Calculated properties

BeZn2Te3 (beryllium zinc telluride) (P3m1); HSEsol (remark: without LO-TO splitting); highest Γ-point phonon frequency 480 cm⁻¹
CdGa2SiN4 (I-42m), pressurized to 10 GPa; DFT (r2SCAN) (remark: without LO-TO splitting); highest Γ-point phonon frequency 878 cm⁻¹
MgCdO2 (R-3m); PBEsol+D3(BJ) (remark: without LO-TO splitting); highest Γ-point phonon frequency 513 cm⁻¹
epsilon-indium monoselenide (P-6m2), strained +2.25% in shear between [1-100] and [0001]; PET-OMAD-S+D3(BJ) (machine-learned potential) (remark: without LO-TO splitting); highest Γ-point phonon frequency 229 cm⁻¹ [experiment: unstrained InSe (P-6m2): highest zone-centre phonon = 226 cm⁻¹ (Raman scattering)]
lithium peroxide (P42/mnm), +0.8% axial strain in the [100] direction; hybrid DFT (HSE06) (remark: without LO-TO splitting); highest Γ-point phonon frequency 941 cm⁻¹ [experiment: unstrained LiO (P63/mmc): highest zone-centre phonon = 790 cm⁻¹ (powder, Raman)]
CrB-type tungsten monoboride, +0.5% axial strain in the [001] direction; DFT (PBEsol) (remark: without LO-TO splitting); highest Γ-point phonon frequency 664 cm⁻¹
lithium hexafluorotantalate (Fm-3m), lattice fixed to that of LiVF6; r2SCAN+D3(BJ)-ATM (remark: without LO-TO splitting); highest Γ-point phonon frequency 769 cm⁻¹
cubic calcium zirconate (Pm-3m); PET-MAD-S 1.6 (machine-learned potential) (remark: without LO-TO splitting); highest Γ-point phonon frequency 608 cm⁻¹